Calculated properties

PET-OMat-S (machine-learned potential) run on Ti2MnRh (space group #123) finished: E_form = -0.6 eV per atom
r²SCAN run on ZnSnPbCl6 (space group P312) (remark: doubtful) finished: hole effective mass mh* harmonically averaged over directions = 0.692 m0
GGA-PBEsol run on L10 FeNi finished: N(E) within ~0.2 eV of EF = 0.627 states/eV per atom, spin polarization P close to the Fermi level = -31.97 %, largest atomic spin magnetic moment = 2.516 μB; vs expt.: FeNi (alloy, Fm-3m): ordered moment 2.6 μB (for Fe, neutron diffuse scattering)
GGA-PBE run on Cs3La3Si2I4 (space group Cc) finished: calculated min. direct gap = 0.640 eV
PW91 run on β-Sn (space group I41/amd) finished: volume per atom = 29 Å³/atom; vs expt.: volume 27.06 Å³/atom (298 K, diffraction)
PET-OMat-S+D3(BJ) (machine-learned potential) run on SrGaGeH (space group #156) finished: bulk modulus B0 = 53 GPa
GFN1-xTB (tight binding) run on fluorite-type CoSi2 (space group Fm-3m) finished: G_Hill = 43.21 GPa, VRH Young's modulus = 119.7 GPa, C11 = 216.6 GPa, C12 = 152.0 GPa, C44 = 52.50 GPa, Poisson's ratio from the Hill-averaged bulk and shear moduli = 0.385; vs expt.: Young's modulus 160 GPa, C11 225 GPa (single crystal, 298 K, ultrasonic), C12 138 GPa (single crystal, 298 K, ultrasonic), C44 84 GPa (single crystal, 298 K, ultrasonic)
DFT-LDA run on Li2Br3 (space group R-3c), at 2 GPa finished: N(E) within ~0.2 eV of EF = 0.964 states/eV per atom
r²SCAN run on yttrium hexaboride (YB6) (space group #221) (remark: without LO-TO splitting) finished: top zone-centre optical mode = 1346 cm^-1
GGA-PBE run on Mn6PtNi5 (space group #10) finished: a = 6.802 Å, lattice parameter b = 2.898 Å, length of lattice vector c = 8.467 Å, density ρ = 8.745 g/cm^3, average nearest-neighbor distance = 2.530 Å, β angle of the conventional unit cell = 111.4 °
MACE-MPA-0 (machine-learned potential) run on InGa2Al3N6 (space group P3m1), -1.6% biaxial strain in the (11-20) plane finished: volume per atom = 12 Å³/atom
PET-OMAD-S (machine-learned potential) run on SnPbS2 (space group P4/mmm) finished: volume per atom = 25 Å³/atom
GGA-PBEsol run on Hf2CoRu3Si4 (space group #21) finished: density ρ = 9.387 g/cm^3, average nearest-neighbor distance = 2.430 Å, a = 5.598 Å, lattice parameter b = 9.387 Å, length of lattice vector c = 5.599 Å, mean distance between the ruthenium site and the 4 closest atoms = 2.323 Å
GGA-PBE run on SnAl2 (space group #164) finished: volume per atom = 21 Å³/atom
GGA-PBEsol run on TbGaAs (space group P-6m2) finished: E_form = -0.7 eV per atom
LAK run on Ag2Nb2O3Se3 (space group #146) finished: N(E) within ~0.2 eV of EF = 0.462 states/eV per atom